Simulation summary

Crystal, Symmetry, Case, Method, Volume [Å³/atom], observed
LiGeBO4, I-4, -, DFT (r2SCAN), 10.0, volume 9.99 Å³/atom (diffraction)
CaBePH, P4/nmm, -, hybrid DFT (HSE06), 14.0, -
KAuTe, P63/mmc, -, r2SCAN+rVV10, 30.3, volume 30.36 Å³/atom (diffraction)
HfBa3Sb2O9, Cm, spin polarization neglected, DFT (r2SCAN), 15.1, -
WVCsO6, P1, -, DFT (r2SCAN), 14.7, -
Li2S, P4/nmm, -, DFT (r2SCAN), 14.7, Li2S (Fm-3m): volume 15.62 Å³/atom (diffraction)
LaCuAl4Ge2, R-3m, -, DFT (r2SCAN), 19.8, -
Cs2SF6, R3m, -, r2SCAN+rVV10, 19.5, -
Au4Ca5Te3, P-3m1, -, r2SCAN+rVV10, 27.6, -
defect pyrochlore TaTlO3, -, -, DFT (r2SCAN), 15.2, -
Rh6NiHf, P4/mmm, -, DFT (r2SCAN), 14.1, -
cubic double perovskite Sr2CdWO6, Fm-3m, -, DFT (r2SCAN), 13.9, -